With r2SCAN, we obtain for Pb4SeTe3 in Cmmm (remark: without LO-TO splitting) a top zone-centre optical mode of 115 cm-1. With r2SCAN+D3(BJ), we obtain for GaPSiSe in P3m1 a hole effective mass (harmonic mean over directions) of 0.362 mₑ. With PBEsol, we obtain for NaCaAs in F-43m an enthalpy of formation of -0.84 eV atom⁻¹. With r2SCAN+rVV10, we obtain for W3MoS8 in P-6m2 a computed lowest direct band-gap energy E_dir of 1.548 eV. When Mo0.25W0.75S2 (alloy, P63/mmc) is measured, the optical gap is 1.9 eV (1 layer, reflectance contrast at room temperature). Calculations on CdSc3Ag2 in P4/mmm with r2SCAN yield a density of states within about 0.2 eV of the Fermi energy of 0.687 states/eV per atom. With r2SCAN, we obtain for SrCaSe6 in P-4 (on the lattice of SrCaS6) a lowest optical phonon frequency at Γ (imaginary shown as negative) of 76.08 cm-1, a mean electronic dielectric constant ε_∞ of 10.41 and a direction-averaged n(0) of 3.226. Calculations on Li5H4F in C2/m with SevenNet-l3i5 (machine-learned potential) yield an enthalpy of formation of -0.88 eV atom⁻¹. Calculations on InAl4P5 in Imm2 ([100], [001] shear strain component = +4.5%) with r2SCAN yield an ε(0) of 10.1. With r2SCAN+SOC, we obtain for TaCu2 in P63/mmc a density of states within about 0.2 eV of the Fermi energy of 0.647 states/eV per atom. Calculations on SnSiO4 in Cmmm (uniaxially strained by +2% along [001]) with SCAN yield a computed bandgap of 2.85 eV. With LDA, we obtain for ZrAuPdAl in F-43m an enthalpy of formation of -0.72 eV atom⁻¹. With G0W0+BSE, we obtain for AlAsO4 in F-43m an exciton binding energy (lowest direct state) of 1.994 eV and a n_BSE(589 nm) of 1.438. In experiments on AlAsO4 (trigonal, P3121), the refractive index is 1.596 (at 589.6 nm). Calculations on YZr2Rh2Pt in I4/mmm with PET-MAD-S 1.6 (machine-learned potential) yield an arithmetic mean of the Voigt and Reuss shear moduli of 29.80 GPa, an aggregate Young's modulus Y (VRH) of 82.77 GPa, an ω_max(Γ) of the simulation cell of 188.9 cm-1, a Poisson's ratio (Voigt–Reuss–Hill average) of 0.389, a longitudinal sound speed in the polycrystalline material of 4.094 km s⁻¹ and a polycrystalline shear wave velocity of 1.746 km s⁻¹. Calculations on CuAu-type CuGaS2 with PBEsol yield a lowest optical phonon frequency at Γ (imaginary shown as negative) of 84.27 cm-1. Calculations on TiTe3 in P21/m (external pressure of 4 GPa) with r2SCAN+D3(BJ) yield a lattice parameter along the a axis of 5.763 Å, a b-axis length of 3.643 Å, a c-axis lattice parameter of 9.586 Å, a density of 7.184 g/cc, a mean nearest-neighbor separation of 2.787 Å and a minimum first-shell coordination distance d_min of Ti of 2.779 Å. Calculations on CaHOF in R3m (+0.8% (0001) biaxial strain) with r2SCAN (remark: without LO-TO splitting) yield a top zone-centre optical mode of 3667 cm-1. With MS-PBEl, we obtain for Cs2Na2SeTe in P4mm an enthalpy of formation of -1.10 eV atom⁻¹. Calculations on Ta3W2Cu in P4/mmm with r2SCAN+rVV10 yield a volume per atom of 16.1 Å³/atom. Calculations on SrVZnF6 in P312 with MACE-MPA-0+D3(BJ) (machine-learned potential) yield a bulk modulus B_0 of 72 GPa. With PBEsol, we obtain for Cs3TlF4 in R3m (+1% biaxial strain in the (0001) plane) (remark: without LO-TO splitting) a top zone-centre optical mode of 207 cm-1. Calculations on BaAgGe in P-6m2 with r2SCAN yield a density of 6.086 g/cc, a mean nearest-neighbor separation of 2.930 Å, a lattice parameter along the a axis of 4.508 Å, a c-axis lattice parameter of 4.926 Å and an Ag-site bond length averaged over the 3 nearest neighbours of 2.603 Å. With r2SCAN, we obtain for MgZn4Se2Te3 in I-4m2 (uniaxially strained by +2.4% along [001]) a volume per atom of 27.1 Å³/atom. Calculations on V4ZnC2Sb in P-6m2 with SevenNet-0 (machine-learned potential) yield a lowest optical phonon frequency at Γ (imaginary shown as negative) of 65.04 cm-1. With r2SCAN, we obtain for ZrMo2N3 in R32 an enthalpy of formation of -0.82 eV atom⁻¹. Calculations on Ti3Ta2NbC6 in P-3m1 with LDA (remark: doubtful: it includes the strain energy of another functional's geometry) yield an enthalpy of formation of -0.84 eV atom⁻¹. Calculations on BeAlSiPN2 in Cc with PBEsol yield a mean electronic dielectric constant ε_∞ of 7.345 and a direction-averaged n(0) of 2.710. With HSE06, we obtain for Ca3NF3 in P21/m a volume per atom of 15.3 Å³/atom. Calculations on Y2HfN in Immm with PET-OMat-S (machine-learned potential) yield an enthalpy of formation of -0.84 eV atom⁻¹. With HSE06, we obtain for SrO2 in C2/c (at 2.5 GPa) a computed lowest direct band-gap energy E_dir of 5.529 eV. Calculations on InGa4PAs4 in R3m (at 2 GPa) with evGW0@r2SCAN yield a computed bandgap of 1.31 eV. With rev-vdW-DF2, we obtain for TlGaSSe in R3m (remark: doubtful: the gap is so narrow that the bands may be crossed or inverted) a computed lowest direct band-gap energy E_dir of 0.076 eV. With PET-OMAD-S (machine-learned potential), we obtain for AgAlS2 in P3m1 (+0.5% (10-10) biaxial strain) a volume per atom of 18.0 Å³/atom. Measurements on unstrained AgAlS2 (P3m1) find a volume of 18.14 Å³/atom (diffraction).